DFT results

* InBNSb [Pmm2, orthorhombic]: rev-vdW-DF2 V/N 18.8 Å³ per atom
* SnSi7C5Ge3 [Pm, monoclinic]: LAK calculated band gap 0.00 eV
* BaPbZr2O6 (barium lead zirconium oxide) [Pmm2, orthorhombic], +2% biaxial strain in the (001) plane: PW91 E_strained − E_unstrained 9.797 meV/atom, average in-plane stress (tensile positive) 5.149 GPa
* CdSnO3 (cadmium metastannate) [R3m, rhombohedral]: MACE-MPA-0 (machine-learned potential) lowest Γ-point phonon frequency excluding acoustic modes (imaginary reported as negative) 93.10 cm⁻¹
* ZrSnTe4 (zirconium tin telluride) [P3m1, trigonal]: rev-vdW-DF2 formation energy from the elements -0.47 eV per atom
* Sc6GaC2Bi [P4/mmm]: PET-MAD-S 1.6 (machine-learned potential) V/N 18.3 Å³ per atom
* Co-In-Bi compound Co4InBi [P-6m2, hexagonal]: SCAN net magnetization 0.93 μB per atom
* cubic SrTiO3 [Pm-3m]: r²SCAN calculated band gap 2.32 eV; vs experimental value: band gap = 3.2 eV (powder, photoelectrochemical photocurrent spectrum)
* In3Ga3P4Sb2 [Cm, monoclinic]: PET-MAD-S 1.6+D3(BJ) (machine-learned potential) (remark: without LO-TO splitting) ω_max(Γ) 353 cm⁻¹
* LaPd2P2 [I4/mmm], +2.4% biaxial strain in the (001) plane: r²SCAN V/N 18.0 Å³ per atom
* rutile GeO2 [P42/mnm], +1.5% uniaxial strain along [001], other dimensions held: GLLB-SC calculated band gap 3.12 eV; vs experimental value: unstrained GeO2 (rutile, P42/mnm): band gap = 4.68 eV (10 K, optical absorption)
* In3GaAs3Sb [Pm, monoclinic]: PET-OMAD-S (machine-learned potential) formation energy from the elements -0.16 eV per atom